{"formula": "PbCu2O2", "sg": "I4_1/amd", "xc": "HSE06", "calculated band gap [eV]": 1.71, "expt.": "PbCu2O2 (C2/c): band gap = 1.7 eV (powder, optical measurement)"}
{"formula": "Ba2Zn2PAsO", "sg": "Cm", "case": "(0 1 0) surface, thickness t = 8.1 Å", "xc": "PBEsol", "calculated band gap [eV]": 1.05}
{"formula": "Cu2Mo2O7", "sg": "P-1", "xc": "CAM-B3LYP", "calculated band gap [eV]": 4.04}
{"formula": "V4Pd", "sg": "Fmmm", "xc": "WC", "calculated band gap [eV]": 0.00}
{"formula": "Y2Pd2Au", "sg": "P4/mbm", "xc": "LDA", "calculated band gap [eV]": 0.00}
{"formula": "Sc2InN3", "sg": "C2/c", "xc": "HSE06", "calculated band gap [eV]": 2.51}
{"formula": "ordered Sr0.2Ca0.8S", "sg": "C2/m", "case": "(0 1 0) surface, thickness t = 8.1 Å", "xc": "HISS", "calculated band gap [eV]": 3.65}
{"formula": "Ca6ZnGa", "sg": "I4/mmm", "case": "(100) surface, 13.1 Å film", "xc": "HSE06", "calculated band gap [eV]": 0.00}
{"formula": "Ag8Cu", "sg": "P-31m", "case": "(0001) surface, thickness t = 6.9 Å", "xc": "HSE03", "calculated band gap [eV]": 0.00}
{"formula": "Au5Cu", "sg": "Cmmm", "case": "(010) surface, 12.2 Å film", "xc": "SOGGA", "calculated band gap [eV]": 0.00}
{"formula": "Ga4AlN2P3", "sg": "R3m", "xc": "PBEsol", "calculated band gap [eV]": 0.00}
{"formula": "FeRu2B3", "sg": "R32", "xc": "SCAN+rVV10", "calculated band gap [eV]": 0.00}